Calculated properties

- CsGaCr2O8 (C2/m, No. 12): r²SCAN volume per atom 16.6 Å³ per atom
- beta-GaO(OH) (Pmn21): r²SCAN+rVV10 net magnetic moment μ 0.00 Bohr magnetons per atom
- Na6HgC48 (P-3m1, No. 164): r²SCAN crystallographic density D_x 2.14 g/cc, energy above the convex hull of competing phases 21 meV/atom, E_coh per atom 6.76 eV atom⁻¹, Fermi-level density of states 0.12 per eV per atom
- Pd6AlSe2 (I4mm, No. 107): r²SCAN hyperbolic window width ΔE 0.00 eV, chroma in the L*a*b* color space 4, CIE 1976 lightness (L*) 84, red–green coordinate a* 0.00, CIELAB b* 4, lowest principal plasma energy 2.07 eV
- Li4CdAs2 (R3m): r²SCAN+rVV10 net magnetic moment μ 0.00 Bohr magnetons per atom
- Pd2Be2Ge (I4/mmm, No. 139), element: Ge: PBEsol, harmonic lowest Γ-point optical phonon frequency (PBEsol, negative if imaginary) 113 1/cm, highest Γ-point phonon frequency without LO-TO splitting (PBEsol) 601 1/cm, lowest phonon frequency at cell-doubling q-points (PBEsol, negative if imaginary) -43 1/cm, largest imaginary phonon frequency from PBEsol (shown as negative, 0 if none) -46 1/cm, upper edge of the PBEsol phonon spectrum 639 1/cm
- KOCN (Ima2, No. 46): r²SCAN shear modulus 14.6 GPa, elastic modulus (E) 36.7 GPa
- La2O2S (Amm2, No. 38): r²SCAN with independent particles and G0W0's gap ε_∞ (IPA) 4.28; vs experiment: La2O2S (P-3m1): electronic permittivity 4.67
- RbNb3S6 (P-3m1, No. 164): r²SCAN crystallographic density D_x 3.66 g/cc, energy above the convex hull of competing phases 16 meV/atom, E_coh per atom 5.14 eV atom⁻¹, Fermi-level density of states 0.49 per eV per atom
- Eu2SnCl6 (P-3m1): r²SCAN+rVV10 (remark: the magnetic order is undecided) largest atomic magnetic moment 6.89 μB, net magnetization 0.67 T, energy advantage of parallel spin alignment over the best alternative arrangement 0.0 meV per magnetic atom
- Mg2ThSiN4 (I-42m, No. 121): r²SCAN net magnetic moment μ 0.00 Bohr magnetons per atom
- KBa3SnSb (Pmc2_1, No. 26), gap: G0W0, wavelength: 1064, thickness: 500: r²SCAN+rVV10 with independent particles and G0W0's gap spread in the absorption edge across light polarizations 0.44 eV, abs. coeff. (1064 nm) 3.62 per μm, maximum theoretical power conversion efficiency (PCE) of a solar absorber layer 500 nm thick 22.5 %, ε_∞ (IPA) 10.69